Computed values

* Pd2CaSi2 (I4/mmm, no. 139): DFT-r2SCAN volume 17.4 Å³/atom
* CdGe(As1−xPx)2 (x = 0.625) (I-42d, no. 122), random solid solution: r2SCAN+rVV10 volume 23.2 Å³/atom
* CuRhBa2 (P63/mmc, no. 194): r2SCAN+rVV10 volume 34.4 Å³/atom
* PdxIr1−xF4 (x = 0.5) (Fdd2, no. 43), random solid solution: DFT-r2SCAN volume 12.7 Å³/atom
* GaNi5Se2 (I4/mmm, no. 139): r2SCAN+rVV10 volume 14.4 Å³/atom
* AlPdCaSr (R3m, no. 160): r2SCAN+rVV10 volume 31.6 Å³/atom
* Sn4CuPd3Sr2 (P-4m2, no. 115): DFT-r2SCAN volume 23.0 Å³/atom
* InSbS (C2/m): r2SCAN+rVV10 volume 29.5 Å³/atom
* Cr0.75Mo0.25 (Im-3m), random alloy: DFT-r2SCAN volume 13.7 Å³/atom
* Fe0.25Co0.75Si (P213), random alloy: DFT-r2SCAN volume 10.6 Å³/atom
* ZrxSc1−xGe2 (x = 0.5) (Cmcm, no. 63), random solid solution: DFT-r2SCAN volume 18.3 Å³/atom
* scheelite-type scandium vanadate (I41/a, no. 88): DFT-r2SCAN volume 10.4 Å³/atom [observed: ScVO4 (I41/amd): volume 11.79 Å³/atom (296 K, diffraction)]
* PtTeBr2 (P-1): r2SCAN+rVV10 volume 26.8 Å³/atom
* WSrON2 (P1, no. 1): DFT-r2SCAN volume 12.9 Å³/atom
* PtTaS5 (Cmcm, no. 63): r2SCAN+rVV10 volume 19.7 Å³/atom
* Co2Pr2I (P63/mmc, no. 194): r2SCAN+rVV10 volume 25.2 Å³/atom
* titanium pyroarsenate (TiAs2O7) (C2/c, no. 15): DFT-r2SCAN volume 12.6 Å³/atom [observed: volume 12.46 Å³/atom (298 K, diffraction)]
* OsHfP (P-62m, no. 189): DFT-r2SCAN volume 15.0 Å³/atom
* fluorite-type cobalt fluoride: r2SCAN+U volume 10.3 Å³/atom [observed: CoF2 (P42/mnm): volume 11.68 Å³/atom (diffraction)]
* CexLa1−xFe2P2 (x = 0.25) (I4/mmm, no. 139), random solid solution: DFT-r2SCAN volume 16.8 Å³/atom
* CuxAg1−xAlTe2 (x = 0.875) (I-42d, no. 122), random solid solution: r2SCAN+rVV10 volume 27.4 Å³/atom
* V2O4.875Te0.125 (Pmmn), random alloy: r2SCAN+rVV10 (remark: The cell didn't keep the structure that is given, since its atoms moved up to 2.7 Å from their sites, so its values are those of a distorted form) volume 12.5 Å³/atom
* In4Ba3O9 (R32, no. 155): DFT-r2SCAN volume 15.4 Å³/atom
* Zr5Ge1.5Sb1.5 (P63/mcm, no. 193), random solid solution: DFT-r2SCAN volume 21.2 Å³/atom
* V7O13 (P-1): r2SCAN+U volume 10.1 Å³/atom [observed: volume 9.93 Å³/atom (diffraction)]
* bismuth telluroiodide (BiTeI) (P21/m, no. 11): r2SCAN+rVV10 volume 38.9 Å³/atom
* Mn2EuO8 (P-3m1, no. 164): r2SCAN+rVV10 volume 14.1 Å³/atom
* ZrxLu1−xGe2 (x = 0.5) (Cmcm, no. 63), random solid solution: DFT-r2SCAN volume 19.0 Å³/atom
* (ScxIn1−x)2Ge2O7 (x = 0.9) (C2/m, no. 12), random solid solution: DFT-r2SCAN volume 12.5 Å³/atom
* LaVxCr1−xO3 (x = 0.75) (Pnma, no. 62), random solid solution: r2SCAN+U volume 12.1 Å³/atom
* YxMg1−xNiSb (x = 0.476) (F-43m, no. 216), random solid solution: DFT-r2SCAN volume 19.9 Å³/atom
* BiSb3Te6 (R3m, no. 160): r2SCAN+rVV10 volume 33.4 Å³/atom